HSE06 predicts that intermetallic BaIn2 (Imma) has a near-Fermi-level density of states (DOS, window half-width ≈ 0.2 eV) of 0.154 states/eV per atom.
HISS gives intermetallic V2In (I4/mmm) (-1.5% strain applied along the [001] axis) a near-Fermi-level density of states (DOS, window half-width ≈ 0.2 eV) of 0.400 states/eV per atom, a mean magnitude of the group velocity on the Fermi surface of 6.026 10⁵ m/s, an elastic strain energy of 1.899 meV per atom and a uniaxial stress (tension positive) of -2.744 GPa.
HSE06 predicts that Pt2NiAl3 (R3m) has a near-Fermi-level density of states (DOS, window half-width ≈ 0.2 eV) of 0.350 states/eV per atom.
r2SCAN+SOC gives Ge1 Pb4 Sn3 (Amm2) a near-Fermi-level density of states (DOS, window half-width ≈ 0.2 eV) of 0.113 states/eV per atom.
As measured, Ni (Fm-3m) has an ordered moment of 0.6 μB (for Ni, reduced to saturation at 0 K). LDA (VWN) gives hexagonal close-packed nickel a near-Fermi-level density of states (DOS, window half-width ≈ 0.2 eV) of 1.978 states/eV per atom, a mean magnitude of the group velocity on the Fermi surface of 2.011 10⁵ m/s, a spin polarisation near the Fermi level of -82.28 % and a largest on-site spin moment of 0.643 μB.
LDA predicts that intermetallic BaPt2Cu3 (P6/mmm) has a near-Fermi-level density of states (DOS, window half-width ≈ 0.2 eV) of 0.320 states/eV per atom.
LDA predicts that Nb3AlC (niobium aluminum carbide) (Pm-3m) has a near-Fermi-level density of states (DOS, window half-width ≈ 0.2 eV) of 1.270 states/eV per atom.
WC predicts that CaLaAl2Si2 (calcium lanthanum aluminum silicide) (P-3m1) has a near-Fermi-level density of states (DOS, window half-width ≈ 0.2 eV) of 0.443 states/eV per atom.
LDA+SOC predicts that Ta2Ti2MoP5 (P-6m2) has a near-Fermi-level density of states (DOS, window half-width ≈ 0.2 eV) of 0.781 states/eV per atom and a largest on-site spin moment of 0.001 μB.
PBEsol predicts that W4TiC5 (tungsten titanium carbide) (P-6m2) (remark: doubtful: two programs disagree under PBEsol) has a near-Fermi-level density of states (DOS, window half-width ≈ 0.2 eV) of 0.339 states/eV per atom and a largest on-site spin moment of 0.321 μB.
r2SCAN+SOC predicts that A15 Nb3Ir (+1% biaxial (001) strain at constant perpendicular cell length) has a near-Fermi-level density of states (DOS, window half-width ≈ 0.2 eV) of 0.565 states/eV per atom, an elastic strain energy of 5.895 meV per atom and a mean in-plane normal stress in the tension-positive convention of 5.452 GPa.
LDA predicts that Zr3Sb (zirconium antimonide) (Pm-3m) (constrained to the Ti3Sb lattice) has a near-Fermi-level density of states (DOS, window half-width ≈ 0.2 eV) of 1.198 states/eV per atom and a mean magnitude of the group velocity on the Fermi surface of 3.908 10⁵ m/s.
WC gives Ta2V3Ge (tantalum vanadium germanide) (R-3m) a near-Fermi-level density of states (DOS, window half-width ≈ 0.2 eV) of 0.989 states/eV per atom.
HSE03 predicts that Hf4 S1 Se1 (P-6m2) has a near-Fermi-level density of states (DOS, window half-width ≈ 0.2 eV) of 0.369 states/eV per atom.
SOGGA predicts that BiAuF6 (bismuth gold fluoride) (Fm-3m) (remark: doubtful: a missing or small moment may come from starting with too little spin, or none) has a near-Fermi-level density of states (DOS, window half-width ≈ 0.2 eV) of 0.440 states/eV per atom.
AM05 predicts that intermetallic Y2MoAl3 (R-3m) (constrained to the Sc2MoAl3 lattice) has a near-Fermi-level density of states (DOS, window half-width ≈ 0.2 eV) of 0.690 states/eV per atom.
LDA+SOC gives MnRh2Ga (Fm-3m) (+1.5% uniaxial strain along [001]) a near-Fermi-level density of states (DOS, window half-width ≈ 0.2 eV) of 0.624 states/eV per atom, a largest on-site spin moment of 3.293 μB and a maximum absolute local orbital moment of 0.037 μB.
HSE12 predicts that intermetallic AlZrTa (Cmme) has a near-Fermi-level density of states (DOS, window half-width ≈ 0.2 eV) of 0.878 states/eV per atom.
PBEsol gives NbMoNiAl (F-43m) a near-Fermi-level density of states (DOS, window half-width ≈ 0.2 eV) of 0.621 states/eV per atom, a mean magnitude of the group velocity on the Fermi surface of 2.449 10⁵ m/s, a G_Hill of 62.48 GPa, an isotropic Young's modulus in the Voigt–Reuss–Hill (VRH) scheme of 169.1 GPa, a C11 of 267.4 GPa and a C12 of 153.4 GPa.
OFR2 gives BaPdGeSi2 (I4mm) a near-Fermi-level density of states (DOS, window half-width ≈ 0.2 eV) of 0.344 states/eV per atom.
HSE06 gives RhPt2Cu (Pmmm) a near-Fermi-level density of states (DOS, window half-width ≈ 0.2 eV) of 0.696 states/eV per atom and a mean magnitude of the group velocity on the Fermi surface of 3.713 10⁵ m/s.
PBEsol gives Gd3ScN (gadolinium scandium nitride) (Pm-3m) a near-Fermi-level density of states (DOS, window half-width ≈ 0.2 eV) of 1.213 states/eV per atom, a spin polarisation near the Fermi level of -21.19 %, a G_Hill of 39.85 GPa, an isotropic Young's modulus in the Voigt–Reuss–Hill (VRH) scheme of 100.8 GPa, a C11 of 118.1 GPa and a C12 of 48.24 GPa.
r2SCAN gives BaRuP (barium ruthenium phosphide) (P4/nmm) a near-Fermi-level density of states (DOS, window half-width ≈ 0.2 eV) of 0.571 states/eV per atom, a Drude plasma energy ħω_p averaged over directions of 2.397 eV, an in-plane Drude plasma frequency of 2.673 eV, an intraband plasma energy for polarisation parallel to the c axis of 1.717 eV, a directionally averaged resistivity–mean free path product of 28.64 10⁻¹⁶ Ω m² and a ρ0λ within the basal plane of 23.39 10⁻¹⁶ Ω m².
AM05 gives La2AgIn3 (P3m1) (at 1.5 GPa) a near-Fermi-level density of states (DOS, window half-width ≈ 0.2 eV) of 0.387 states/eV per atom.